DFT results

Experimentally, unstrained NiFe (alloy, Fm-3m) has an ordered moment of 2.6 μB (for Fe, neutron diffuse scattering). GGA-PBE gives NiFe (space group P6̄m2, no. 187) (strained +4.5% in shear between [11̄00] and [0001]) a density of states within about 0.2 eV of the Fermi level of 0.896 states/eV per atom, a mean Fermi velocity of 3.235 10⁵ m/s, a spin polarisation near the Fermi level of -46.19 % and a largest spin moment on one atom of 2.441 μB.
GGA-PBE predicts that TiNbN2 (space group P4/mmm) (-2.4% biaxial strain in the (001) plane, other dimensions held) has a density of states within about 0.2 eV of the Fermi level of 0.432 states/eV per atom and a mean Fermi velocity of 8.093 10⁵ m/s.
r2SCAN meta-GGA gives bcc Cr (remark: doubtful) a density of states within about 0.2 eV of the Fermi level of 0.585 states/eV per atom and a mean Fermi velocity of 5.563 10⁵ m/s.
WC predicts that BiAsO₄ (space group P4̄m2, no. 115) has a density of states within about 0.2 eV of the Fermi level of 0.514 states/eV per atom.
r2SCAN meta-GGA gives HfNbC₂ (space group R3̄m, no. 166) (keeping the TaNbC₂ lattice) a density of states within about 0.2 eV of the Fermi level of 0.285 states/eV per atom and a mean Fermi velocity of 7.018 10⁵ m/s.
GGA-PBEsol gives NaCl-type CdTe a density of states within about 0.2 eV of the Fermi level of 0.442 states/eV per atom and a mean Fermi velocity of 5.690 10⁵ m/s.
GGA-PBEsol predicts that Fe₂PtCo (space group I4/mmm, no. 139) (keeping the Fe₂PtPd lattice) has a density of states within about 0.2 eV of the Fermi level of 1.048 states/eV per atom, a mean Fermi velocity of 3.104 10⁵ m/s, a spin polarisation near the Fermi level of -67.54 % and a largest spin moment on one atom of 2.801 μB.
GGA-PBEsol predicts that TiMo (space group Pm-3m) has a density of states within about 0.2 eV of the Fermi level of 1.671 states/eV per atom, a mean Fermi velocity of 4.372 10⁵ m/s and an energy relative to the C2/m structure of -125.5 meV/atom.
revPBE gives MoSi (space group Cmmm, no. 65) (keeping the TiSi lattice) a density of states within about 0.2 eV of the Fermi level of 0.934 states/eV per atom.
GGA-PBEsol gives TiTaRu₂ (space group P4/mmm, no. 123) (-1% biaxial strain parallel to (001)) (remark: doubtful: the average over energy may be far from the value at the Fermi level itself, and can even change the other way) a density of states within about 0.2 eV of the Fermi level of 0.762 states/eV per atom.
GGA-PBE predicts that PtCu2Al3 (space group Fmm2) has a density of states within about 0.2 eV of the Fermi level of 0.348 states/eV per atom.
GGA-PBE gives InSn (space group Cmme, no. 67) (-1.5% biaxial strain parallel to (100)) a density of states within about 0.2 eV of the Fermi level of 0.486 states/eV per atom, a mean Fermi velocity of 10.05 10⁵ m/s and a mean in-plane stress, positive in tension of -0.392 GPa.